First-principles data

formula & symmetry & case & measured & functional & remark & result \\
\hline
monoclinic In$_{2}$Ge$_{2}$O$_{7}$ & - & substitutional Bi on the Ge site, 1-in-6 replacement & - & r2SCAN+D3(BJ)-ATM & - & net μ$_{spin}$ per cell 1 μ_B; maximum atom-resolved spin moment 0.255 μ_B \\
AuGa & - & (10$\bar{1}$0)-oriented film, thickness of about 10 Å, with substitution of the outermost Ga by Si & - & HSE06 & - & theoretical band gap 0.00 eV \\
Mg5Y & R32 & - & - & MGGAC & - & average DOS within approximately ±0.4 eV of the Fermi level 0.475 states/eV per atom \\
Ag$_{2}$SiSe$_{3}$ & P2$_{1}$/c & - & - & PET-OMat-S (machine-learned potential) & - & bulk modulus K 29 GPa \\
MgZn7S5Se3 & Cm & neutral Zn vacancy (site 1 of 7), 32-atom cell, from the pure elements & - & PBEsol & doubtful & E$_{f}$ 3.57 eV \\
Au$_{3}$In$_{3}$Sn (11$\bar{2}$0) surface & R$\bar{3}$ & 8.2-Å-thick slab & - & r2SCAN & - & theoretical band gap 0.00 eV \\
CsAgF$_{3}$ & I4/mcm & - & volume = 17.94 Å³/atom (diffraction) & SevenNet-l3i5 (machine-learned potential) & - & volume 19.0 Å^3/atom \\
Ge$_{8}$S$_{3}$Se$_{3}$Te$_{2}$ & Cm & - & - & HISS & - & theoretical band gap 1.50 eV \\
MgCd2HgS4 & I-42m & Be substituting for Mg, 1 in 4 & - & r2SCAN0 & - & theoretical maximum bandgap in the neighbourhood of the Fermi energy 3.110 eV; theoretical ε(lowest unoccupied) − ε(highest occupied) 3.110 eV \\
ordered Sn$_{0.125}$Ge$_{0.125}$Si$_{0.75}$ & P3m1 & neutral Ge vacancy, vs. pure elements, 32 atoms/cell & - & LDA & doubtful: it includes the strain energy of another functional's geometry & E$_{f}$ 3.42 eV \\
TiTaMo$_{3}$ (010) surface & Fmm2 & 4.5-Å-thick slab & - & N12 & - & work function Φ 4.29 eV \\
ordered AgTe$_{0.5}$S$_{1.5}$ & Cc & - & - & LDA & doubtful & hole effective mass (harmonic mean over directions) 1.549 m_0 \\